Compound	Space group	System	Functional	Remark	K<sub>0</sub> [GPa]	measured
zinc-blende CdSe	#216	-	DFT (LDA)	-	59	CdSe (P63mc): bulk modulus 55 GPa
MoFe3Co	Cm	-	EAM (force field)	-	183	-
FeCoNi<sub>2</sub>	#123	-	MACE-MPA-0 (machine-learned potential)	-	199	-
Mn<sub>2</sub>Co<sub>2</sub>SiGe	#164	2/2 superlattice	DFT-PBEsol	-	201	-
Ti4CoCuAl4	P4mm	2 + 2 superlattice	MACE-MPA-0 (machine-learned potential)	-	135	-
Ta<sub>4</sub>W<sub>2</sub>TiAl	#123	1/1 superlattice	hybrid DFT (HSE06)	-	199	-
ordered Sr<sub>1.5</sub>Ca<sub>1.5</sub>Zn	#47	1/1 superlattice	SevenNet-l3i5 (machine-learned potential)	-	14	-
CuAu-type CuInS<sub>2</sub>	-	-	DFT-PBEsol	-	77	CuInS2 (I-42d): bulk modulus 75 GPa
Li<sub>2</sub>Se<sub>2</sub>AsPS<sub>2</sub>	#6	1/1 superlattice	DFT-PBEsol	-	37	-
Ca<sub>2</sub>PtRhSi<sub>2</sub>	#11	2/2 superlattice	PET-OMat-S (machine-learned potential)	-	64	-
Ta5V5Cu2	Pmmm	1 + 1 superlattice	PET-OMAD-S (machine-learned potential)	-	170	-
ordered Sr<sub>0.5</sub>Ca<sub>0.5</sub>O	#164	3/3 superlattice	MACE-MPA-0+D3(BJ) (machine-learned potential)	-	100	-
Zr<sub>4</sub>Ta<sub>2</sub>BiSb	#123	1/1 superlattice	PET-MAD-S 1.6 (machine-learned potential)	-	107	-
Ga<sub>4</sub>PN<sub>2</sub>Sb	#82	-	MACE-MPA-0 (machine-learned potential)	-	65	-
V<sub>6</sub>PdPt	#115	2/2 superlattice	DFT-PBEsol	-	228	-
AlAg	#187	1/1 superlattice	DFT (r2SCAN)	-	104	-
Co<sub>6</sub>NiPt	#123	1/1 superlattice	DFT-PBEsol	-	240	-
Mn2CoNiSi2	Pmc21	1 + 1 superlattice	PET-OMat-S (machine-learned potential)	-	155	-
V<sub>10</sub>PtRh	#51	2/2 superlattice	PET-OMat-S (machine-learned potential)	-	199	-
LiAgP2	Cc	-	MACE-MPA-0 (machine-learned potential)	doubtful	47	-
Hf<sub>2</sub>Ta<sub>2</sub>WRu	#123	1/1 superlattice	MACE-MPA-0 (machine-learned potential)	-	198	-
GdLuTi<sub>4</sub>Ir<sub>4</sub>	#123	1/1 superlattice	MACE-MPA-0 (machine-learned potential)	-	134	-
ordered Pd<sub>2</sub>Te<sub>0.5</sub>S<sub>0.5</sub>	#164	2/2 superlattice	DFT (r2SCAN)	-	128	-
BaSrCu<sub>6</sub>Si<sub>2</sub>	#115	1/1 superlattice	SevenNet-0 (machine-learned potential)	-	61	-